crystal & space group & system & functional & result & lab value \\
\hline
rhombohedral Ge$_7$Si$_3$ & #160 & +3% (0001) biaxial strain, out-of-plane dimension fixed & DFT-PBEsol & calculated VBM–CBM gap 0.0 eV & - \\
wurtzite AlN & P63mc & - & WC & V/N 11 Å³ per atom & volume 10.43 Å³/atom (diffraction) \\